DFT results

Compound  Space group  Case  Method  Remark  Heat of formation [eV per atom]  observed
HfVCSi  R3m  -  revTPSS  -  -0.59  -
B2 rhodium aluminide  Pm-3m  -  GGA-PBE  -  -1.08  formation enthalpy = -212.7 kJ/mol (powder, direct synthesis calorimetry)
V2ZrHf2Se10  R3m  -  GGA-PBEsol  -  -0.76  -
NbZr3O8  Amm2  -  GGA-PBEsol  -  -3.26  -
Pt2VSi3  Pmc21  -  GGA-PBEsol  -  -0.69  -
Pt2BC2  I4/mmm  -  r²SCAN  -  0.92  -
WMoN2  P63/mmc  -  GGA-PBEsol  -  -0.49  -
Sr2B2CrO7  P-421m  -  PBE+U  -  -2.85  -
ZnCdAl4Se8  C2  -  r²SCAN  -  -0.98  -
TaSnSe4  P2/m  -  SevenNet-l3i5 (machine-learned potential)  doubtful: it includes the strain energy of another functional's geometry  -0.55  -
GaScLa2O6  Fm-3m  -  rSCAN  doubtful: it includes the strain energy of another functional's geometry  -3.36  -
VMnNi6  Pmm2  -  GGA-PBEsol  -  -0.16  -
BAlPSb  P3m1  -  optB86b-vdW  -  -0.09  -
ordered Al0.75In0.25N  Pm-3m  -  PET-OMAD-S (machine-learned potential)  -  -0.77  -
Sn2SrO3  P21/m  -  GGA-PBEsol  -  -1.79  -
NiCoMnGe  F-43m  -  GGA-PBEsol  -  -0.22  -
Pb2BiNbO6  P4/mmm  -  GGA-PBEsol  -  -1.48  -
Sn4Au2Gd  Pnma  -  PBE+U  -  -0.31  -
NbTaK2O6  Fm-3m  -  GGA-PBE  -  -2.59  -
ordered Ta0.5Nb0.5N  P-3m1  -  PET-OMAD-S (machine-learned potential)  -  -1.31  -
SnAgCu2  Fm-3m  -  PET-OMat-S (machine-learned potential)  -  0.05  -
TaNbP2  Imm2  -  GGA-PBE  -  -1.01  -
Ti3NbO8  Cm  -  r²SCAN  -  -3.17  -
Zn3Cu2O5  Imm2  -  GGA-PBE  -  -0.96  -
Pd8CoFe2Mn  Pmm2  -  MACE-MPA-0 (machine-learned potential)  -  -0.11  -
K2RbBiCl6  Fm-3m  -  LAK  -  -1.77  -
zinc-blende ZnSe  F-43m  -  GGA-PBEsol  -  -0.67  formation enthalpy = -163 kJ/mol (298 K)
Nb4Ta2C3  C2/m  C2/m ordered phase, 50% dissimilar pairs  LDA  -  -0.57  -
MoV2TaCN3  P3m1  -  GGA-PBEsol  doubtful: it includes the strain energy of another functional's geometry  -0.86  -
Ti2BaSrO6  Fm-3m  -  r²SCAN  doubtful: it includes the strain energy of another functional's geometry  -3.45  -
anatase-type ZrO2  I41/amd  -  WC  -  -3.62  ZrO2 (phase not stated): formation enthalpy = -258.2 kcal/mol (298 K)
CdHgSSe  P3m1  -  GGA-PBE  -  -0.38  -